DFT results

With HSE06, we obtain for the niobium vanadium nitride NbVN2 in Imm2 (uniaxial [001] strain of +1.2%) a theoretical band gap of 0.00 eV.
With HSE06, we obtain for Cu4Zr2Se3S3 in Cm (-4.5% biaxial strain in the (001) plane, other dimensions held) a theoretical band gap of 0.92 eV.
When AlSb (F-43m) at ambient pressure is measured, the band gap is 1.6 eV. With MS-PBEl, we obtain for the aluminum antimonide AlSb in F-43m (at 2 gigapascals) a theoretical band gap of 1.45 eV.
As measured, ZnTe (F-43m) has a band gap of 2.25 eV (cubic, 300 K). Calculations on ZnTe in F-43m with LDA (VWN) yield a theoretical band gap of 0.99 eV.
As measured, W3P (I-4) has a band gap of 0 eV (a metal, no gap). Calculations on the tungsten phosphide W3P in Pm-3n with HSE06 yield a theoretical band gap of 0.00 eV.
With LDA, we obtain for the tungsten vanadium silicide WVSi2 in P4mm a theoretical band gap of 0.00 eV.
With rev-vdW-DF2, we obtain for WMoS3Se in P3m1 (at 2 gigapascals) a theoretical band gap of 0.67 eV.
Calculations on LaPtSbO6 in P312 (biaxial ε_∥ = +1.6%, (0001) plane) with r²SCAN+D3(BJ)-ATM yield a theoretical band gap of 2.69 eV.
Measurements on unstrained NiSi (Pnma) find a band gap of 0 eV (a metal, no gap). Calculations on MnP-type NiSi (uniaxial [100] strain of -2%) with PBEsol yield a theoretical band gap of 0.00 eV.
Calculations on the aluminum boride AlB2 in P6/mmm (uniaxial [0001] strain of -0.5%) with r2SCAN yield a theoretical band gap of 0.00 eV.
Calculations on W4Se5Te3 in P3m1 (+1% uniaxial strain along [1-100]) with r2SCAN yield a theoretical band gap of 0.49 eV.
As measured, K2CdSnS4 (monoclinic) has a band gap of 2.2 eV. Calculations on K2CdSnS4 in C2 with RS-DDH yield a theoretical band gap of 3.57 eV.
Calculations on the scandium zinc rhodium oxide ScZnRhO4 in Imma (biaxial ε_∥ = +0.75%, (100) plane) with GW (G0W0 from PBE) yield a theoretical band gap of 1.79 eV.
Calculations on GeSiC2 in P-6m2 (uniaxial [1-100] strain of +1%) with revPBE0 yield a theoretical band gap of 2.91 eV.
Calculations on Hf3GeO8 in C2/m (at the lattice parameters of Ti3GeO8) with revTPSS (remark: doubtful: the cells may differ in a second way, such as a distortion that only some of them made, so their differences needn't come from the stated change) yield a theoretical band gap of 3.31 eV.
In the lab, Mg0.5Zn0.5O (alloy) shows a band gap of 4.5 eV (film, metastable solid solution). Calculations on the magnesium zinc oxide MgZnO2 in Pmmn (biaxial ε_∥ = +1.5%, (100) plane) with TPSS yield a theoretical band gap of 2.38 eV.
Calculations on the aluminum tungsten oxide Al2WO6 in P-31m (biaxial ε_∥ = -2.4%, (0001) plane) with LDA yield a theoretical band gap of 2.43 eV.
When unstrained TiAl (phase not stated) is measured, the band gap is 0 eV (metallic, no gap). With BEEF-vdW, we obtain for gamma TiAl (uniaxial [001] strain of -3%) a theoretical band gap of 0.00 eV.
Calculations on D019 WCo3 (biaxial ε_∥ = -2%, (0001) plane) with HSE06 yield a theoretical band gap of 0.00 eV.
Experimentally, SrO (Fm-3m) at ambient pressure has a band gap of 5.7 eV. With HSE06@PBE, we obtain for rocksalt SrO (at 16 gigapascals) a theoretical band gap of 4.89 eV.
Calculations on Cd4ZnSeTe4 in I-4m2 (biaxial ε_∥ = -2.25%, (001) plane) with r²SCAN0 yield a theoretical band gap of 2.35 eV.
Calculations on NiAu intermetallic in P4/nmm with HSEsol (remark: doubtful: the cell isn't fully relaxed) yield a theoretical band gap of 0.00 eV.
With HSE06+D3(BJ), we obtain for InAlTeS2 in Cm a theoretical band gap of 1.26 eV.
Calculations on the nickel aluminum germanide NiAlGe in P4/nmm with r2SCAN yield a theoretical band gap of 0.00 eV.
With GLLB-SC, we obtain for the beryllium mercury zinc sulfide BeHgZn2S4 in I-42m a theoretical band gap of 3.04 eV.
Experiment gives PbSbO2I (alloy, I4/mmm) a band gap of 2.48 eV (UV/Vis diffuse reflectance). With GW (G0W0 from HSE06), we obtain for PbSbO2I in Cmcm a theoretical band gap of 2.87 eV.
Calculations on the manganese zinc carbide Mn3ZnC in Pm-3m (biaxial ε_∥ = -1.2%, (110) plane) with r2SCAN yield a theoretical band gap of 0.00 eV.
Calculations on D022-MgAl3 with PBEsol yield a theoretical band gap of 0.00 eV.
As measured, AlPO4 (phase not stated) has an optical gap of 8.1 eV. Calculations on AlPO4 in Cmcm with HSE06 yield a theoretical band gap of 7.24 eV.
With HSE06, we obtain for Mg2SiGeBi4 in I-4 a theoretical band gap of 0.00 eV.
Calculations on the yttrium scandium indium nitride YSc2InN4 in P4mm with vdW-DF2 yield a theoretical band gap of 0.49 eV.
With LAK, we obtain for elpasolite Cs2NaLuBr6 in Fm-3m a theoretical band gap of 5.15 eV.